Crystal, Space group, Case, experiment, Functional, Remark, Calculated band gap [eV]
ordered Hf0.8Zr0.2Se2, No. 164, -, -, HSE06@PBE, -, 0.98
stishovite (SiO2), P42/mnm, +1.2% uniaxial strain along [110], "unstrained SiO2 (P42/mnm): optical gap = 8.75 eV (single crystal, 290 K, optical absorption threshold)", GW (G0W0@PBE), -, 7.66
ordered In0.5Ga0.5S, No. 23, -, -, SCAN, -, 0.37
ordered WS1.25Se0.75, No. 6, "Pm chemical order, 54% hetero-pairs", -, r2SCAN0, -, 2.15
SnGe2S3, No. 12, -, -, r²SCAN, doubtful: the gap is so narrow that the bands may be crossed or inverted, 0.03
Ag4GeCS6, Cm, -, -, HSE06@PBE, -, 1.54
Bi4AsO4I, No. 12, +1.5% [001] uniaxial strain, -, r2SCANh, -, 0.92
Sr2OSe, No. 166, keeping the Sr2OTe lattice, -, GW (G0W0@PBE), -, 3.01
GaS, -, "sheet, -3% biaxial strain in its plane", -, GGA-PBE, -, 2.77
ordered Ge0.9375Si0.0625, No. 156, "+2.4% equibiaxial strain in (0001), other strain components zero", -, GFN1-xTB (tight binding), -, 0.00
2H-carborundum, No. 186, -0.75% [11-20] uniaxial strain, "unstrained SiC (2H, P63mc): band gap = 3.2 eV", HSE06@PBE, -, 3.13
YAl4BN6, P3m1, -, -, GGA-PBEsol, -, 2.04
TaSe2 (tantalum(IV) selenide), -, "freestanding sheet, +2% in-plane uniaxial strain perpendicular to the shortest lattice vector", -, r²SCAN, -, 0.00
CuAu-ordered In0.5Ga0.5P, No. 115, -, "In0.5Ga0.5P (alloy, F-43m): band gap = 1.9 eV (295 K)", PBE0, -, 2.26
InGa2As3, No. 44, pressurized to 1.5 GPa, -, GGA-PBEsol, -, 0.17
cubic barium metatitanate, -, -, "band gap = 3.41 eV (thermal gap from high-temperature equilibrium conductivity (above 600 C), conductivity minimum vs PO2)", GW (G0W0@LDA), -, 3.21
CuAu-ordered Ga2SbAs, P-4m2, -, "GaAs0.5Sb0.5 (alloy, F-43m): band gap = 0.81 eV", HSE, -, 0.44
TiSiO4 (titanium orthosilicate), No. 216, keeping the GeSiO4 lattice, -, HSE, -, 6.44
SnSiSe4, Cmmm, -, -, GGA-PBEsol, -, 0.00
WTi2, No. 139, -, -, GGA-PBE, -, 0.00
3R-gallium monoselenide, -, -, band gap = 2.0 eV, PBE+D3(BJ), -, 0.79
SnSi2Ge3, No. 21, -, -, HSE, -, 0.87
TaHf4C2N3, No. 166, "+2.4% equibiaxial strain in (0001), other strain components zero", -, LDA, -, 0.00
In2GaSbN4, No. 8, keeping the In2GaAlN4 lattice, -, GGA-PBE, -, 0.33
BaGeCO, No. 156, -, -, r²SCAN, -, 0.00
ordered BaI0.25Cl1.75, No. 6, -, -, r2SCAN+SOC, -, 4.58
TmVO4 (thulium orthovanadate), No. 141, +1% [110] uniaxial strain, unstrained TmVO4 (I41/amd): band gap = 3.7 eV (optical measurement), GGA-PBE, -, 0.24
Sc2AlN3, C2/c, -, -, GGA-PBEsol, -, 0.42
ordered MoSe1.5Te0.5, No. 25, (010) in-plane biaxial strain of -0.75%, "MoSe1.5Te0.5 (alloy, P63/mmc): optical gap = 1.42 eV (1 layer, photoluminescence peak)", HSE06@PBE, -, 1.12
LaNbO4 (lanthanum orthoniobate), No. 115, keeping the YNbO4 lattice, "unstrained LaNbO4 (monoclinic fergusonite, C2/c): band gap = 4.35 eV (powder, UV-vis diffuse reflectance)", GGA-PBEsol, -, 1.08
GeBi3SbTe7, No. 156, (0001) in-plane biaxial strain of -3%, -, HSE06@PBE, -, 0.46
ZnGeAs2, P-4m2, -, "ZnGeAs2 (chalcopyrite, I-42d): band gap = 1.15 eV (at Γ)", GGA-PBEsol, -, 0.00